Calculated properties

Crystal & Symmetry & System & Theory & Theoretical minimum direct energy gap [eV] & lab value \\
\hline
C & Fd-3m, cubic & - & PBE0 & 7.708 & smallest direct gap = 7.3 eV (diamond) \\
In₂Ge₂O₇ & Fd-3m, cubic & at 4 GPa & DFT (PBEsol) & 1.545 & In2Ge2O7 (C2/m) at ambient pressure: band gap = 4.43 eV \\
SnMoS₄ & P-6m2, hexagonal & - & HSE06 hybrid DFT & 1.349 & - \\
SnGeO₄ & - & sheet & DFT (PBE) & 2.981 & - \\
hexagonal BN & - & - & vdW-DF-cx & 3.163 & BN (hexagonal layered, P63/mmc): smallest direct gap = 6.36 eV (film, 300 K, photocurrent excitation spectroscopy) \\
SnPt₂S₂Te₃Se & - & sheet & r²SCAN+rVV10 & 1.481 & - \\
SrTiO₃ & R3m, rhombohedral & - & BLYP & 2.829 & SrTiO3 (cubic perovskite, Pm-3m): smallest direct gap = 3.77 eV (single crystal, 300 K, spectroscopic ellipsometry) \\
MgZnGe₂O₆ & R3, rhombohedral & -2.4% uniaxial strain along [11-20], other dimensions held & HSE06@PBE & 5.146 & - \\